Calculated properties

MEAM (force field) run on L12 NiPt3 in Pm-3m, -3.6% biaxial strain in the (110) plane, other dimensions held finished: elastic strain energy = 75.81 meV per atom, average in-plane stress (tensile positive) = -26.67 GPa
PET-OMat-S (machine-learned potential) run on Ni2PdSn in #225 finished: lowest Γ-point phonon frequency excluding acoustic modes (imaginary reported as negative) = 147.0 1/cm
PET-OMAD-S (machine-learned potential) run on BIn2PSb2 in #156 finished: bulk modulus B = 59 GPa
GGA-PBE run on Ag11CuSn4 in #6, (001)-plane biaxial strain: -1% finished: elastic strain energy = 1.249 meV per atom, average in-plane stress (tensile positive) = -1.062 GPa
HSE06@PBE run on alpha-SnS in Pnma, -2.4% biaxial strain in the (100) plane finished: calculated band gap = 0.90 eV [expt.: unstrained SnS (orthorhombic, Pnma): band gap = 1.1 eV (approximate)]
MACE-MPA-0 (machine-learned potential) run on Mg2O7Zn5 in #160 finished: ΔHf = -1.91 eV/atom
LDA run on SnPbSeTe in Pm (remark: doubtful: the gap is so narrow that the bands may be crossed or inverted) finished: calculated band gap = 0.05 eV
GGA-PBEsol run on ZrIn in Pm-3m finished: calculated band gap = 0.00 eV
GGA-PBE run on WC-type vanadium(III) nitride finished: volume per atom = 8.6 Å³ per atom [expt.: VN (Fm-3m): volume = 8.79 Å³/atom (diffraction)]
GGA-PBEsol run on ordered TiSe0.25S1.75, nanosheet finished: unit-cell edge length a = 6.729 angstrom, average nearest-neighbor distance = 2.408 angstrom, geometric thickness (center to center of the outermost atoms) = 3.043 angstrom, minimum first-shell distance around Se = 2.548 angstrom, longest center-to-vertex distance in the Se coordination polyhedron = 2.548 angstrom
BLYP run on HfZrSi2O8 in Pmm2 finished: calculated band gap = 2.99 eV
r²SCAN run on HfSe4Sn, nanosheet finished: work function φ = 6.04 eV
PET-OMAD-S (machine-learned potential) run on ordered PbS0.9Se0.1 in #12, uniaxially strained by +1.5% along [001] finished: volume per atom = 26.1 Å³ per atom
GGA-PBEsol run on tantalum(V) oxide in #65, relaxed from Cmmm finished: volume per atom = 13.8 Å³ per atom [expt.: Ta2O5 (Pmmm): volume = 12.73 Å³/atom (diffraction)]
GGA-PBEsol run on B8CrMn in #12 finished: unit-cell edge length a = 7.138 angstrom, b-axis lattice constant = 2.876 angstrom, cell parameter along the c axis = 7.128 angstrom, density ρ = 4.440 g/cm3, average nearest-neighbor distance = 1.784 angstrom, conventional unit-cell parameter β = 98.54 °
GGA-PBE run on Ge3PdPt3Si in #6, +1.6% biaxial strain in (010), no Poisson relaxation finished: calculated band gap = 0.00 eV
r²SCAN run on Mg4HfSnO8 in P2/m finished: volume per atom = 11.1 Å³ per atom
GLLB-SC run on NaMgBO3 in C2/c, +1% uniaxial strain along [100], other dimensions held finished: CBM effective mass = 0.52 m0
GW (G₀W₀@PBEsol) run on cubic caesium lead iodide finished: calculated band gap = 2.22 eV
GGA-PBEsol run on SiO2 in I41/amd, +3% biaxial strain in the (100) plane finished: elastic strain energy = 21.51 meV per atom, average in-plane stress (tensile positive) = 12.89 GPa
PBE+D3(BJ) run on ordered Sb2Se1.5S1.5 in #31, -2.4% biaxial strain in (010), no Poisson relaxation finished: direction-averaged hole mass mh (harmonic mean) = 1.149 m0, elastic strain energy = 10.16 meV per atom, average in-plane stress (tensile positive) = -2.834 GPa
r²SCAN run on rubidium silver bismuth chloride in #225 finished: volume per atom = 30.9 Å³ per atom
GGA-PBE run on Al2BaO6Ti in #155 finished: CBM effective mass = 1.04 m0
PET-OMat-S (machine-learned potential) run on C5W6 in #12 finished: arithmetic mean of the Voigt and Reuss shear moduli = 173.0 GPa, Hill Young's modulus EH = 445.3 GPa, ν (Hill average) = 0.287, longitudinal sound velocity vl (polycrystalline) = 6.036 km s⁻¹, transverse acoustic velocity vT in polycrystalline form = 3.299 km s⁻¹, elastic-constant Debye temperature TD = 491.8 K